Task: estimate the rVV10 result for ThNI in P4/nmm (remark: without LO-TO splitting).
Answer: highest Γ-point phonon frequency 541 cm^-1

Q: What does DFT-PBEsol give for Hf3MnO in No. 221 (remark: without LO-TO splitting)?
A: The highest Γ-point phonon frequency is 554 cm^-1.

Q: What does DFT-PBEsol give for YVO4 in No. 13 (remark: doubtful: it relaxed to a cell whose proportions differ from the given one's by over 8%; without LO-TO splitting)?
A: The highest Γ-point phonon frequency is 799 cm^-1.
Experiment gives YVO4 (I41/amd) a highest zone-centre phonon of 890 cm⁻¹ (spontaneous Raman).

Task: estimate the DFT-r2SCAN result for ordered AlAs0.75Sb0.25 in No. 25 (at a pressure of 1.5 GPa) (remark: without LO-TO splitting).
Answer: highest Γ-point phonon frequency 388 cm^-1

Task: estimate the DFT-PBEsol result for ZnY3N in Pm-3m (remark: without LO-TO splitting).
Answer: highest Γ-point phonon frequency 403 cm^-1

Q: What does DFT-PBEsol give for LaScSi in I4/mmm (remark: without LO-TO splitting)?
A: The highest Γ-point phonon frequency is 264 cm^-1.

Q: What does Stillinger-Weber (force field) give for ordered CdS0.5Te0.5 in No. 122 (remark: without LO-TO splitting)?
A: The highest Γ-point phonon frequency is 358 cm^-1.

Q: What does DFT-r2SCAN give for KRbAg2O4 in Amm2 (remark: without LO-TO splitting)?
A: The highest Γ-point phonon frequency is 595 cm^-1.